PBEsol predicts that Fe2CoPtNi4 (space group #47) has a cell volume per atom of 11 Å^3/atom.
r²SCAN gives CuRh2P2I2 (space group #216) (remark: doubtful) a DOS near E_F (about ±0.4 eV) of 0.528 states/eV per atom.
PBEsol gives Y2ScAlN4 (space group #160) an elastic stiffness c33 of 396.1 GPa and an elastic stiffness c44 of 122.2 GPa.
PBE gives Ca2HfGeO6 (space group P4/mmm) (on the lattice of Ca2TiGeO6) a calculated band-gap energy of 2.7 eV.
vdW-DF-cx gives Sn2AsI (space group R-3m) (at 6 GPa) a cell volume per atom of 27 Å^3/atom.
PBEsol gives CuCd2ZnO4 (space group #38) a volumetric mass density of 6.604 g/cm³, an average nearest-neighbor distance of 2.022 Å, a unit-cell edge length a of 3.648 Å, a unit cell dimension b of 7.260 Å, a lattice parameter c of 7.931 Å and an average Cu-site bond length (4 nearest neighbors) of 1.961 Å.
rev-vdW-DF2 gives HfVS4 (space group #164) (-1.2% (0001) biaxial strain) (remark: doubtful) a magnetic moment per atom of 0.2 μB/atom.
PBE gives Ga6AlInP8 (space group #6) (+1.6% axial strain in the [010] direction) a maximum distance from In to its first-shell neighbors of 2.543 Å and a mean strain normal to the load axis of -0.361 %.
PBEsol predicts that CsCl-type MgLi (remark: without LO-TO splitting) has a highest optical phonon frequency at Γ of 325 1/cm.
PET-OMat-S (machine-learned potential) predicts that TiNbCrN3 (space group #44) has a formation energy of -1.0 eV per atom.
WC gives titanium mononitride (-1% axial strain in the [001] direction) a DOS near E_F (about ±0.2 eV) of 0.417 states/eV per atom and a ⟨v_F⟩ of 7.118 10⁵ m/s.
PBE predicts that hexagonal lanthanum(III) oxide (-2% axial strain in the [0001] direction) has an energy relative to the unstrained structure of 2.030 meV per atom and a σ (uniaxial, tension positive) of -1.792 GPa.
WC gives KBaTi2O6 (space group #123) (+2.4% biaxial strain in (001), no Poisson relaxation) a calculated band-gap energy of 0.0 eV.
PBEsol gives ScInO3 (space group #161) a cell volume per atom of 12 Å^3/atom.
PBEsol predicts that Li8GeO6 (space group #185) (-1% axial strain in the [1-100] direction) has a mean strain normal to the load axis of 0.238 %.
PET-MAD-S 1.6 (machine-learned potential) gives magnesium sulphide (space group #186) a formation energy of -1.7 eV per atom. In experiments on MgS (Fm-3m), the formation enthalpy is -346 kJ/mol (298.15 K).
PBE predicts that a free-standing 2D crystal of Ga2TeSe (uniaxially strained by +3% along a shortest lattice vector) (remark: without LO-TO splitting) has a highest optical phonon frequency at Γ of 279 1/cm.
PET-OMat-S (machine-learned potential) predicts that Ta2NbSi6 (space group #21) (-0.8% (100) biaxial strain) has a cell volume per atom of 15 Å^3/atom.
r²SCAN gives GaAlP2 (space group P3m1) a cell volume per atom of 21 Å^3/atom.
HSE06 predicts that a sheet of InSe (+1.2% biaxial strain in its plane) has a CBM depth below vacuum of 4.4 eV.
PBEsol gives CdZnW2O8 (space group #3) (+3% (010) biaxial strain) a maximum distance from Zn to its first-shell neighbors of 2.235 Å and a (010) out-of-plane strain of -3.343 %.
PBE predicts that In2AlSb3 (space group I-4m2) (remark: doubtful) has a G_VRH of 20.87 GPa, a Hill Young's modulus E_H of 53.31 GPa, an elastic stiffness c11 of 70.16 GPa, an elastic stiffness c12 of 21.07 GPa, an elastic stiffness c13 of 29.33 GPa and an elastic stiffness c33 of 59.13 GPa.
PBEsol gives a free-standing 2D crystal of vanadium(IV) sulfide (ε_yy = +3%, other strain components zero, y in-plane and ⊥ shortest lattice vector) (remark: without LO-TO splitting) a highest optical phonon frequency at Γ of 440 1/cm.
PW91 predicts that InGa2Sb3 (space group #8) (ordering with Cm symmetry, 50% of pairs unlike) (remark: doubtful: it includes the strain energy of another functional's geometry) has an E_rel (reference: Cm ordering, 44% unlike pairs) of -4.038 meV per atom.
PET-OMat-S (machine-learned potential) predicts that CoPt2NiSi4 (space group #6) has a cell volume per atom of 14 Å^3/atom.
MACE-MPA-0 (machine-learned potential) gives RbBiTe2 (space group #194) a formation energy of -0.7 eV per atom.
PBE predicts that LiV2O4 (space group Fd-3m) (started as Fd-3m) has a cell volume per atom of 10 Å^3/atom. In the lab, LiV2O4 (Fd-3m) shows a volume of 10.00 Å³/atom (295 K, diffraction).
MACE-MPA-0 (machine-learned potential) gives hexagonal close-packed technetium a Debye temperature derived from elastic moduli of 384.3 K. Measurements on it find a Debye temperature of 422 K (298 K).
PBEsol gives rubidium hexaiodoplatinate(IV) (space group #225) (+3% biaxial strain in (001), no Poisson relaxation) a calculated smallest valence-to-conduction band gap at the same k-point of 0.410 eV. Experimentally, unstrained Rb2PtI6 (Fm-3m) has a band gap of 1.33 eV (powder).
PBEsol0 predicts that AlInGa2O6 (space group #146) (same cell size and shape as ScInGa2O6) has a calculated smallest valence-to-conduction band gap at the same k-point of 4.533 eV.
PET-OMat-S (machine-learned potential) predicts that TiNb3Ru4 (space group #65) has a formation energy of -0.3 eV per atom.
PBEsol predicts that PdS2 (space group Pa-3) (on the lattice of PdSe2) has a DOS near E_F (about ±0.4 eV) of 0.603 states/eV per atom.